DFT results

Compound	Space group	System	Method	Result	lab value
trigonal Ag1 Al1 Se2	P3m1	-	r2SCAN	computed energy band gap 1.47 eV	Ag1 Al1 Se2 (chalcopyrite, I-42d): band gap 2.55 eV
rhombohedral S2 Sn1	R3̄m	-0.8% (0001) biaxial strain	mTASK	computed Eg (direct) 2.703 eV	unstrained S2 Sn1 (P-3m1): smallest direct gap 2.88 eV (optical measurement)
rhombohedral Hg1 S2 Sn1	R3m	-	PBEsol	mh* (harmonic average over directions) 0.678 mₑ; Voigt–Reuss–Hill shear modulus 12.81 GPa; Hill-averaged Young's modulus 34.92 GPa; Poisson's ratio (Hill) 0.363; aggregate compressional wave velocity VP 3.085 km s⁻¹	-
LaSn2	Fd-3m	-	r2SCAN+SOC	N(E) within ~0.2 eV of EF 0.739 states/eV per atom	-
tetragonal Al2 Ga1 P3	I4̄m2	under 2 GPa	HSE06	computed Eg (direct) 2.612 eV	-
NbRh5	Cmmm	+1.2% biaxial strain in the (001) plane	PBEsol	mean atomic volume 14.2 A^3/atom	-
zinc-blende GaSb	F4̄3m	-3% (110) biaxial strain	HSE06	computed energy band gap 0.72 eV	unstrained GaSb (zinc blende, F-43m): band gap 0.73 eV (300 K, direct)
rhombohedral C2 Ti1 V2	R3̄m	-	PET-MAD-S 1.6 (machine-learned potential)	softest optical mode frequency at q = 0 (negative if unstable) 142.5 cm-1	-